First-principles data

Within DFT-PBEsol, ScInTeSe (Pm) (1 + 1 superlattice) is found to have an atomic volume of 27 A^3/atom.
Within DFT-PBEsol, tetragonal Sc₂Ag₂Cu₂InGa (P-4m2) (2:2 superlattice) is found to have an atomic volume of 16 A^3/atom.
tetragonal ordered Sn₀.₅Ge₀.₅O₂ (I-4m2) (1:1 superlattice) was studied in DFT (LDA), where its atomic volume equals 12 A^3/atom.
Within DFT-PBEsol, trigonal Rb₆TeSe₅ (P31m) is found to have an atomic volume of 39 A^3/atom.
monoclinic ordered Hf₀.₅Ti₀.₅V₃ (P2₁/m) (2:2 superlattice) was studied in PET-MAD-S 1.6 (machine-learned potential), where its atomic volume equals 15 A^3/atom.
monoclinic Tl₂Al₂P₂SbAs (Pm) (2:2 superlattice) was studied in MS1, where its atomic volume equals 27 A^3/atom.
tetragonal ScCo₂Al₂ (I4/mmm) was studied in PET-OMat-S (machine-learned potential), where its atomic volume equals 15 A^3/atom.
hexagonal LaYAu₂O₄ (P-6m2) (2:2 superlattice) was studied in DFT-r2SCAN, where its atomic volume equals 18 A^3/atom.
trigonal Ca₂Ni₃CuSiGe (P3m1) (2:2 superlattice) was studied in DFT-r2SCAN, where its atomic volume equals 17 A^3/atom.
Within AM05, monoclinic Ga₄P₂SbAs (Pm) (2:2 superlattice) is found to have an atomic volume of 23 A^3/atom.
Within DFT-PBEsol, tetragonal NbVFe (P4/mmm) (1:1 superlattice) is found to have an atomic volume of 14 A^3/atom.
Within DFT-HSE06, rock salt NbC is found to have an atomic volume of 11 A^3/atom. When it is measured, the volume is 11.16 Å³/atom (diffraction).
orthorhombic NbNi (Pmma) was studied in DFT-r2SCAN, where its atomic volume equals 14 A^3/atom.
Within Stillinger-Weber (force field), CdZn5Se6 (R3) is found to have an atomic volume of 24 A^3/atom.
PbFCl-type LaSF was studied in SevenNet-l3i5 (machine-learned potential), where its atomic volume equals 19 A^3/atom. Experiment gives it a volume of 19.09 Å³/atom (diffraction).
Within SevenNet-0 (machine-learned potential), hexagonal Ti₁₀VCr (P-62m) (2:2 superlattice) is found to have an atomic volume of 17 A^3/atom.
Within DFT-PBEsol, orthorhombic CaUSi₄ (Pmma) (2:2 superlattice) (remark: not the ground state) is found to have an atomic volume of 18 A^3/atom.
Within DFT-HSE06, trigonal ordered Mg₀.₅Zn₀.₅S (P3m1) (3:3 superlattice) is found to have an atomic volume of 21 A^3/atom.
orthorhombic Eu₂Zn₄Si₃Ge (Amm2) was studied in MACE-MPA-0 (machine-learned potential), where its atomic volume equals 19 A^3/atom.
Within PET-OMat-S (machine-learned potential), orthorhombic YCu₂Ni₂In (Imm2) (1:1 superlattice) is found to have an atomic volume of 15 A^3/atom.
Within EAM (force field), Ta4CoNi (Cmmm) (2 + 2 superlattice) is found to have an atomic volume of 16 A^3/atom.
rhombohedral Sc₄CuAuZnAl (R-3m) (2:2 superlattice) was studied in DFT-HSE06, where its atomic volume equals 19 A^3/atom.
orthorhombic LaYNi₂Au (Pmma) (2:2 superlattice) was studied in PET-OMat-S (machine-learned potential), where its atomic volume equals 21 A^3/atom.
BaCa2Zn2CdIn (R-3m) (2 + 2 superlattice) was studied in DFT-PBEsol, where its atomic volume equals 29 A^3/atom.